Simulation summary

Compound	Symmetry	Case	Functional	Remark	Result	lab value
Ni2 Ti3	P-3m1	-	DFT-PBEsol	-	formation energy per atom -0.1 eV atom⁻¹	-
CsCl-type CoAl	-	+1% uniaxial deformation along [001]	DFT (LDA)	-	electronic DOS in a window of about ±0.2 eV centered on the Fermi energy 0.420 states/eV per atom	-
cubic K<sub>3</sub>Sb	Fm-3m	-	DFT-PBEsol	-	bulk modulus B<sub>0</sub> 15 GPa	-
As4 Br1 K1 O6	P6/mmm	constrained to the KAs<sub>4</sub>O<sub>6</sub>Cl lattice	DFT (LDA)	doubtful	electron band mass 0.91 m0	-
B2 V1 Zr1	P4/mmm	-	SevenNet-l3i5 (machine-learned potential)	-	frequency of the lowest Γ-point optical mode (negative values denote imaginary frequencies) 108.1 cm^-1	-
CsCl-type CsBr	-	-	DFT (LDA)	-	theoretical band gap 4.5 eV	band gap 7.3 eV (CsCl type, mostly low-temperature values)
γ-TiAl	-	-0.8% uniaxial deformation along [110]	DFT-PBEsol	-	⟨ε<sub>⊥</sub>⟩ 0.286 %	-
ordered Hf<sub>0.75</sub>Zr<sub>0.25</sub>N	Pm-3m	-	DFT-PBEsol	-	bulk modulus B<sub>0</sub> 286 GPa	-
In2AlPAs2	I-4m2	-	DFT-PBE	-	atomic volume 26 Å³/atom	-
NaPF6	Fm-3m	+3% biaxial strain in the (001) plane	DFT-PBEsol	-	atomic volume 16 Å³/atom	unstrained NaPF6 (Fm-3m): volume 13.79 Å³/atom (diffraction)
ordered Hf<sub>0.5</sub>Ti<sub>0.5</sub>N	P4/nmm	(2,2) superlattice	MACE-MPA-0 (machine-learned potential)	-	bulk modulus B<sub>0</sub> 263 GPa	-
α-alane (AlH<sub>3</sub>)	-	under 3 GPa pressure	DFT (LDA)	-	C33 148.3 GPa; C44 67.85 GPa; Poisson's ratio ν<sub>H</sub> in the Hill approximation 0.125; longitudinal sound velocity v<sub>l</sub> (polycrystalline) 8.784 km s⁻¹; aggregate shear-wave velocity V<sub>S</sub> 5.752 km s⁻¹; Debye temperature (elastic) 967.2 K	-
B2 CaCd	Pm-3m	-	DFT (r2SCAN)	-	λ<sub>e</sub>-ph 0.353; electron mean free path λ (300 K) 10.05 nm	-
antifluorite Li<sub>2</sub>Se	-	-	GLLB-SC	-	electron band mass 0.39 m0	-
N2 Sc1 Y1	P-4m2	-	DFT (LDA)	-	atomic volume 16 Å³/atom	-
Hf2VCN2	P3m1	-	DFT (r2SCAN)	-	bulk modulus B<sub>0</sub> 253 GPa	-
famatinite (Cu<sub>3</sub>SbS<sub>4</sub>)	-	shear strain of +2.25% between the [110] and [001] directions	DFT-PBEsol	doubtful	λ<sub>e</sub>-ph 0.264; electron mean free path λ (300 K) 6.507 nm	-
ordered In<sub>0.5</sub>Ga<sub>0.5</sub>N	P-4m2	(110) in-plane biaxial strain of -2%	GFN1-xTB (tight binding)	-	atomic volume 15 Å³/atom	-
SbAl	Pmmn	-	DFT (r2SCAN)	doubtful: it relaxed to a cell whose proportions differ from the given one's by over 8%	electronic DOS in a window of about ±0.2 eV centered on the Fermi energy 0.375 states/eV per atom; mean carrier speed at the Fermi energy 9.304 10⁵ m/s; orientationally averaged unscreened plasma frequency 6.408 eV; direction-averaged resistivity scaling figure of merit (ρ<sub>0λ</sub>) 12.94 10⁻¹⁶ Ω m²	-
delafossite CuGaO<sub>2</sub>	R-3m	+2.4% uniaxial deformation along [0001]	DFT (LDA)	-	harmonic mean of the directional hole effective masses 0.951 m0; strain energy E<sub>s</sub> 8.496 meV per atom; applied uniaxial stress (σ > 0 for tension) 10.55 GPa	-
sphalerite-type CdTe	-	-	r²SCANh	-	theoretical E<sub>g</sub>^dir 1.742 eV	band gap 1.44 eV
I1 Li1	Cmcm	-	DFT-PBEsol	without LO-TO splitting	highest optical phonon frequency at Γ 250 cm^-1	I1 Li1 (Fm-3m): highest zone-centre phonon 144 cm⁻¹ (film, far-infrared transmission)
La1 P1 S4	I-4	-	DFT (r2SCAN)	doubtful: it includes the strain energy of another functional's geometry	formation energy per atom -1.2 eV atom⁻¹	-
Ga1 N3 Sc2	Immm	-	AM05	doubtful: it includes the strain energy of another functional's geometry	formation energy per atom -1.3 eV atom⁻¹	-